Calculated properties

Rh2Cu3 (space group I4/mmm) by r²SCAN+rVV10 (remark: doubtful) => magnetic moment per atom 0.3 μ_B/atom
MnAg8 (space group I4/mmm) by r2SCAN (remark: not the ground state) => magnetic moment per atom 0.5 μ_B/atom
CoNi2 (space group I4/mmm), +1% biaxial strain in the (001) plane by r2SCAN => magnetic moment per atom 1.1 μ_B/atom
Pt3Ni2Au (space group P4/mmm) by MS0 => magnetic moment per atom 0.5 μ_B/atom
Mn3PtAs (space group P-4m2) by HISS => magnetic moment per atom 0.0 μ_B/atom
NiY2GeO6 (space group R-3) by HSE06 => magnetic moment per atom 0.2 μ_B/atom
hexagonal Mn3Ge (space group P63/mmc), -0.75% uniaxial strain along [0001] by r2SCAN => magnetic moment per atom 2.6 μ_B/atom; vs measured: unstrained Mn3Ge (D0_22, I4/mmm): saturation moment per atom = 0.23 μB (298 K, composition Mn3.4Ge)
CsVS2 (space group C2/c) by LDA => magnetic moment per atom 0.1 μ_B/atom
L10-ordered IrMn, +1.5% uniaxial strain along [001] by r2SCAN => magnetic moment per atom 0.0 μ_B/atom
nickel tungstate (NiWO4) (space group P-1) by BEEF-vdW (remark: not the ground state) => magnetic moment per atom 0.3 μ_B/atom
CuAu-type NiPt by LAK => magnetic moment per atom 0.7 μ_B/atom; vs measured: NiPt (disordered, Fm-3m): saturation moment per atom = 0.25 μB (disordered, vibrating sample magnetometer)
FeV (space group Pm-3m), -2% biaxial strain in the (001) plane by LDA => magnetic moment per atom 0.3 μ_B/atom; vs measured: unstrained FeV (Pm-3m): saturation moment per atom = 0.41 μB (saturation magnetisation)